Computed values

Formula, Space group, Case, Theory, Remark, Result, measured
Fe5Co3Ni2, P4/mmm, -, PBEsol, -, density 8.658 g/cm3; nearest-neighbor distance averaged over all atoms 2.427 Å; lattice parameter a 2.680 Å; length of lattice vector c 15.31 Å; mean distance between the nickel site and the 12 closest atoms 2.543 Å, -
K5PS4Cl2, Amm2, -, r2SCAN, doubtful, m_h* (harmonic average over directions) 2.676 m₀, -
zinc-blende WN, -, -, rSCAN, -, density of states N(E) averaged over approximately E_F ± 0.2 eV 0.872 states/eV per atom; ⟨v_F⟩ 5.023 10⁵ m/s; energy relative to wurtzite 295.5 meV/atom, -
ordered Cd0.5Zn0.5S, R-3m, -, PET-OMAD-S (machine-learned potential), -, mean atomic volume 17.7 Å³ per atom, -
Sc3Fe2CoSn3, P-62m, -, PBE, -, net magnetization 0.33 Bohr magnetons per atom, -
Co2PBr, R3m, -, PBE, -, computed band gap 0.00 eV, -
RbSrInP2, P-4m2, -, PBEsol, -, average electron effective mass 0.21 m₀, -
Fe3SeTe2, P4mm, +1.5% uniaxial strain along [100], PBE+D3(BJ), -, net magnetization 0.97 Bohr magnetons per atom, -
CuSeS, Pca21, +1% biaxial strain in the (001) plane, PBE, -, mean atomic volume 18.3 Å³ per atom, -
ordered MoS1.5Se0.5, P3m1, -, GW (G₀W₀@LDA), doubtful, computed smallest valence-to-conduction band gap at the same k-point 1.705 eV, -
Sn3PO4F3, R3, -, PBEsol, -, computed band gap 3.79 eV, "band gap 4.31 eV (powder, 295 K, diffuse reflectance)"
BaSiN2, R3m, on the lattice of PbSiN2, PET-MAD-S 1.6+D3(BJ) (machine-learned potential), -, frequency of the lowest Γ-point optical mode (negative values denote imaginary frequencies) 125.3 cm⁻¹, -
ordered W0.5Mo0.5Se2, P-6m2, -, HSE06, -, computed band gap 1.25 eV, "W0.5Mo0.5Se2 (monolayer, P63/mmc): optical gap 1.63 eV (monolayer, 12 K, photoluminescence)"
ordered In0.5Ga0.5Se, -, sheet, PBE+SOC, -, average electron effective mass 0.16 m₀, -
Ti5NbN6, P-3m1, +1.5% uniaxial strain along [1-100], PBEsol, -, computed band gap 0.00 eV, -
AgIn2, Fm-3m, -, LDA, -, ΔH_f -0.07 eV per atom, -
ordered In0.5Al1.5O3, Cm, -, LDA, -, m_h* (harmonic average over directions) 5.486 m₀, -
AlIn2GaAs4, P-42m, +0.8% uniaxial strain along [001], r2SCAN, -, lattice parameter a 5.859 Å; length of lattice vector c 5.959 Å; density 5.082 g/cm3; nearest-neighbor distance averaged over all atoms 2.516 Å; shortest Al–neighbor distance in the first coordination shell 2.479 Å; maximum first-shell bond length around aluminum 2.479 Å, -
NiAg, Pm-3m, -, SevenNet-0 (machine-learned potential), -, ΔH_f 0.31 eV per atom, -
WReS3Se, P3m1, -, PBE, -, net magnetization 0.09 Bohr magnetons per atom, -
PCl3, P63, -, rev-vdW-DF2, -, frequency of the lowest Γ-point optical mode (negative values denote imaginary frequencies) 51.84 cm⁻¹, -
InGaSSe, P3m1, -, LDA, -, computed smallest valence-to-conduction band gap at the same k-point 0.459 eV, -
Ba3ZrHf2O9, P4/mmm, +1% biaxial strain in the (001) plane, PBEsol, doubtful, m_h* (harmonic average over directions) 1.234 m₀, -
rock-salt HfC, Fm-3m, +1% biaxial strain in the (001) plane, RPBE, without LO-TO splitting, highest optical phonon frequency at Γ 433 cm⁻¹, -
WMoSe2Te2, P-6m2, -, rev-vdW-DF2, -, m_h* (harmonic average over directions) 0.632 m₀, -
BaSe3, P-421m, "+2.25% biaxial strain in the (001) plane, other dimensions held", r2SCAN, -, frequency of the lowest Γ-point optical mode (negative values denote imaginary frequencies) 50.93 cm⁻¹, -
ZrVC2, R-3m, -, MS2, -, density of states N(E) averaged over approximately E_F ± 0.2 eV 0.415 states/eV per atom; ⟨v_F⟩ 4.313 10⁵ m/s, -
GeSiC2, R3m, on the lattice of SnSiC2, PBEsol, -, computed smallest valence-to-conduction band gap at the same k-point 2.577 eV, -
Sb2O2Te, R3m, -, PBEsol, doubtful: it includes the strain energy of another functional's geometry, ΔH_f -0.54 eV per atom, -
MgCd2HgSe4, Cm, -, SevenNet-l3i5+D3(BJ) (machine-learned potential), without LO-TO splitting, highest optical phonon frequency at Γ 272 cm⁻¹, -
Ni2Ge, P63/mmc, -, revPBE, doubtful: it includes the strain energy of another functional's geometry, ΔH_f -0.25 eV per atom, "Ni2Ge (Pnma): formation enthalpy -110.1 kJ/mol, or -0.3804 eV/atom"
double perovskite Cs2AgInF6, -, -, PBEsol, -, mean atomic volume 18.3 Å³ per atom, -